Gd2Co5B4 (space group Fmmm, #69) by DFT-r2SCAN -> volume per atom 11 A^3/atom
TiCuAl2 (space group P4/mmm, #123) by DFT-r2SCAN -> volume per atom 14 A^3/atom
NiFe3S6 (space group Cm) by DFT-r2SCAN -> volume per atom 18 A^3/atom
LiCuCl2 (space group P63/mmc, #194) by DFT-r2SCAN -> volume per atom 21 A^3/atom
LiYB4 (space group Cmmm, #65) by DFT-r2SCAN -> volume per atom 10 A^3/atom
Ho4Tl3 (space group I-43d, #220) by DFT-PBE -> volume per atom 29 A^3/atom
Ni6Be3Si (space group P4/mmm, #123) by DFT-r2SCAN -> volume per atom 9 A^3/atom
DyRhBi (space group Pnma, #62) by DFT-r2SCAN -> volume per atom 22 A^3/atom
Cr3B4 (space group Immm, #71), spin-paired calculation by DFT-r2SCAN -> volume per atom 8 A^3/atom [experimental value: Cr3B4 (Immm): volume 8.20 Å³/atom (diffraction)]
WOs (space group Pmma, #51) by DFT-PBE -> volume per atom 15 A^3/atom
HgCd3O4 (space group C2, #5) by DFT-r2SCAN -> volume per atom 14 A^3/atom
ScZrGe3 (space group Pmmn, #59) by DFT-r2SCAN -> volume per atom 19 A^3/atom
Bi4Te3 (space group P-3m1, #164) by r2SCAN+rVV10 -> volume per atom 36 A^3/atom [experimental value: Bi4Te3 (R-3m): volume 34.22 Å³/atom (diffraction)]
Li2SrAs2 (space group P21/m, #11) by HSEsol -> volume per atom 20 A^3/atom
NaGaH4 (space group Cmcm, #63) by DFT-PBE -> volume per atom 14 A^3/atom [experimental value: volume 13.32 Å³/atom (diffraction)]
NiVO(PO4) (space group C2/c, #15) by PBE+U -> volume per atom 11 A^3/atom
MnFe3Si2 (space group P-3m1, #164) by DFT-r2SCAN -> volume per atom 12 A^3/atom
elpasolite K2NaFeF6 by r2SCAN+U -> volume per atom 14 A^3/atom
Sc3Pb (space group Pm-3m, #221) by DFT-r2SCAN -> volume per atom 24 A^3/atom
Lu2Mn3Fe (space group Ama2) by DFT-r2SCAN -> volume per atom 18 A^3/atom
PbGd4Se3 (space group I4/mmm, #139) by DFT-r2SCAN -> volume per atom 27 A^3/atom
RbCaSb (space group P4/nmm, #129) by DFT-PBE -> volume per atom 42 A^3/atom
Ba3MgTa2O9 (space group P-3m1, #164), spin-paired calculation by DFT-r2SCAN -> volume per atom 14 A^3/atom [experimental value: Ba3MgTa2O9 (P-3m1): volume 13.65 Å³/atom (diffraction)]
Cs2SrBr2Cl2 (space group I212121, #24) by r2SCAN+rVV10 -> volume per atom 37 A^3/atom